With r2SCAN meta-GGA, we obtain for orthorhombic Ge2Sn (001) (Cmcm) (slab thickness 10.3 Å, H-passivated) a work function of 3.99 eV.
Calculations on a sulfur dopant on an oxygen site (S_O) in tetragonal O4SiZr (I41/amd) (1 in every 32 substituted) with HSE06 hybrid DFT yield a computed widest gap near the Fermi level of 5.117 eV and a computed gap between filled and empty levels of 5.117 eV. Experiment gives undoped O4SiZr (I41/amd) a band gap of 7.1 eV (estimate from synchrotron-excited luminescence spectra).
Calculations on a zinc dopant on a manganese site (Zn_Mn) in full-Heusler AlCo2Mn (1 in every 8 substituted) with WC yield a density of states within about 0.4 eV of the Fermi level of 0.797 states/eV per atom, a spin polarisation near the Fermi level of 46.14 %, a net spin moment of the cell of 28.42 μB and a largest spin moment on one atom of 2.636 μB.
Calculations on a sheet of AlAsSiS (P3m1) (3 layers) with DFT-LDA (remark: doubtful) yield an electron affinity of 5.30 eV.
With r2SCAN+D3(BJ), we obtain for an antimony dopant on a germanium site (Sb_Ge) (8-fold site) in orthorhombic Ge3La2Rh4Sc (C222) (1 in every 9 substituted) a density of states within about 0.4 eV of the Fermi level of 0.550 states/eV per atom.
With DFT (PBEsol), we obtain for a sulfur dopant on an oxygen site (S_O) (site 3 of 3) in monoclinic Ir3O8Sr2 (C2/m) (1 in every 16 substituted) (remark: doubtful) a substitution energy of 2.01 eV.
Calculations on neutral antisite zinc on the aluminum sublattice (Zn_Al) in tetragonal AlZn3 (P4/mmm) (32-atom host supercell) with HSE06 hybrid DFT yield a density of states within about 0.4 eV of the Fermi level of 0.256 states/eV per atom.
With BEEF-vdW, we obtain for orthorhombic Co2Ni4Pt (100) (Imm2) (slab thickness = 6.3 Å) a work function of 4.74 eV.
Calculations on monoclinic BiInS2 (C2/m) with r2SCAN meta-GGA yield a formation energy of -0.56 eV per atom.
Calculations on orthorhombic Au3Lu (Pmmn) with BEEF-vdW yield a density of states within about 0.2 eV of the Fermi level of 0.335 states/eV per atom.
Calculations on orthorhombic GeLaZn (Cmcm) with r2SCAN meta-GGA yield a lattice constant a of 4.257 Å, a lattice constant b of 7.375 Å, a lattice constant c of 8.843 Å, a density of 6.625 g/cm³, a mean distance to the nearest neighbour of 2.741 Å and a mean distance from Ge to its 3 nearest neighbours of 2.458 Å.
With HSE06 hybrid DFT, we obtain for monoclinic AgBaSbSe3 (010) (P21/m) (slab thickness = 4.2 Å) a computed smallest direct gap of 2.351 eV.
Calculations on a palladium dopant on a silver site (Pd_Ag) in trigonal AgCu2In2Ni (P3m1) (1 in every 6 substituted) with DFT-LDA yield a density of states within about 0.4 eV of the Fermi level of 0.361 states/eV per atom.
Calculations on orthorhombic NbRh (110) (Pmma) (slab thickness = 3.7 Å) with HSE06 hybrid DFT yield a work function of 3.84 eV.
With MS0, we obtain for rock-salt TiC (Fm-3m) a volume of 10.2 Å³ per atom. When TiC (Fm-3m) is measured, the volume is 10.13 Å³/atom (diffraction).
With r2SCAN meta-GGA, we obtain for the (100) surface of Ta3NbP4 (Imm2) (6.6 Å film) a surface energy of 2.58 J/m².
With DFT (PBEsol), we obtain for rhombohedral BiO12Sc6 (R-3) a bulk modulus of 157 GPa.
Calculations on a sheet of In6TeS3Se2 (Cm) (1 layer) with r2SCAN+D3(BJ) yield a cleavage energy of 0.25 J/m².
Calculations on cubic PtTi3 (Pm-3n) with OFR2 yield a density of states within about 0.4 eV of the Fermi level of 1.231 states/eV per atom.
With DFT (PBEsol), we obtain for orthorhombic Ag4Cu (001) (Cmcm) (slab thickness = 4.0 Å) (remark: doubtful: the k-mesh, or the interpolation on it, may be too coarse) a density of states within about 0.2 eV of the Fermi level of 0.376 states/eV per atom.
With rev-vdW-DF2, we obtain for O substituting for N (site 2 of 2) in TaCrN (P31m) (1 in 9) a density of states within about 0.4 eV of the Fermi level of 0.763 states/eV per atom.
With r2SCAN meta-GGA, we obtain for orthorhombic RuTa11 (001) (Immm) (slab thickness = 20.6 Å) a density of states within about 0.2 eV of the Fermi level of 0.989 states/eV per atom.
With r2SCAN+D3(BJ)-ATM, we obtain for Br substituting for Te (6-fold site) in AgTeO3 (P21/m) (1 in 8) a net spin moment of the cell of 1 μB and a largest spin moment on one atom of 0.361 μB.
Calculations on tetragonal CsRbTe (P4/nmm) with HSE06 hybrid DFT yield a computed widest gap near the Fermi level of 2.620 eV and a computed gap between filled and empty levels of 2.620 eV.
With optB88-vdW, we obtain for SrPt4Ga2 (P42/mnm) a density of states within about 0.4 eV of the Fermi level of 0.379 states/eV per atom.
With GAM, we obtain for ScPt3Al2 (P63/mmc) a density of states within about 0.4 eV of the Fermi level of 0.349 states/eV per atom.
Calculations on tetragonal CuGe2PdSr (100) (I-4m2) (slab thickness = 8.6 Å) with DFT-LDA (remark: doubtful: it includes the strain energy of another functional's geometry) yield a surface energy of 1.16 J/m².
Calculations on BeZnCd4Te6 (Cm) with EV93 yield an electron effective mass of 0.13 electron masses.
Calculations on cubic TeTi3 (Pm-3m) with r2SCAN+SOC yield a volume of 17.6 Å³ per atom.
Calculations on a (001)-oriented slab of Ba4InO (~9 Å thick, indexed on the ordered crystal's axes, outermost Ba replaced by Sr) with mBEEF yield a work function of 2.37 eV.
Calculations on Ca substituting for La in La3TiBi5 (P63/mcm) (1 in 12) with DFT-LDA (remark: doubtful: it includes the strain energy of another functional's geometry) yield a substitution energy of 0.44 eV.
With r2SCAN meta-GGA, we obtain for MnCo2Al3 (P4/mmm) (remark: doubtful) a volume of 12.0 Å³ per atom.